SevenNet-l3i5+D3(BJ) (machine-learned potential) run on In2NP [Pmc21], -1% uniaxial strain along [100] finished: atomic volume = 19.8 A^3/atom
SevenNet-0 (machine-learned potential) run on RuCo2Cu [Cm], -3% biaxial strain in the (100) plane finished: strain energy per atom = 22.06 meV per atom, average in-plane normal stress (+ tensile, − compressive) = -10.57 GPa
PET-MAD-S 1.6 (machine-learned potential) run on ZrNbN2 [Imma] finished: energy difference ΔE with respect to the P4/mmm ordered configuration = -11.39 meV per atom
MACE-MPA-0 (machine-learned potential) run on zincite (zinc(II) oxide) finished: atomic volume = 12.4 A^3/atom; vs lab value: volume 11.90 Å³/atom (298 K, diffraction)
GFN1-xTB (tight binding) run on InAl5P6 [Pmm2] finished: bulk modulus B_0 = 70 GPa
GLLB-SC run on OsRuAs4 [P2/m], +1.5% uniaxial strain along [001], other dimensions held finished: theoretical direct gap E_g,dir = 1.119 eV
LDA run on GeBi4Te7 [P-3m1], under 1 GPa pressure finished: direction-averaged hole mass m_h (harmonic mean) = 0.060 m_0
PBE+D3(BJ) run on Mo3ReS8 [Imm2], +1.5% uniaxial strain along [100] (remark: doubtful) finished: D(E) averaged from about 0.4 eV below to about 0.4 eV above E_F = 0.256 states/eV per atom